Calculated properties

With AM05, we obtain for tetragonal tetrapalladium sulfide (P-42<sub>1</sub>c, tetragonal) (+3.6% axial strain in the [100] direction) a calculated VBM–CBM gap of 0.0 eV.
With HSEsol, we obtain for monoclinic Cu<sub>2</sub>Ga<sub>2</sub>SeS<sub>3</sub> (C2, monoclinic) a calculated VBM–CBM gap of 2.0 eV. In the lab, CuGaS1.5Se0.5 (alloy, I-42d) shows a band gap of 2.29 eV (experimental value quoted from Samanta).
Calculations on Al2AsSb (R3m) (-0.5% uniaxial strain along [11-20]) with CAM-B3LYP yield a calculated VBM–CBM gap of 3.8 eV.
Calculations on monoclinic Ca<sub>3</sub>Tl<sub>3</sub>SeS<sub>2</sub>Cl<sub>3</sub> (Cm, monoclinic) (+2% strain along the [100] axis, no transverse cell relaxation) with r²SCAN yield a calculated VBM–CBM gap of 2.9 eV.
Calculations on orthorhombic InSnF<sub>5</sub> (Immm, orthorhombic) (+0.75% (001) biaxial strain) with DD-RSH-CAM yield a calculated VBM–CBM gap of 4.9 eV.
Calculations on rhombohedral Ca<sub>2</sub>Zn<sub>3</sub>Se<sub>5</sub> (R3m, rhombohedral) with DD-r2SCANH+SOC yield a calculated VBM–CBM gap of 2.8 eV.
Calculations on rhombohedral VMoF<sub>6</sub> (R-3, rhombohedral) (+2.25% axial strain in the [11-20] direction) with HSE06 yield a calculated VBM–CBM gap of 2.5 eV.
With r2SCAN-L, we obtain for orthorhombic Ca<sub>3</sub>Fe<sub>2</sub>O<sub>5</sub> (Immm, orthorhombic) a calculated VBM–CBM gap of 0.0 eV.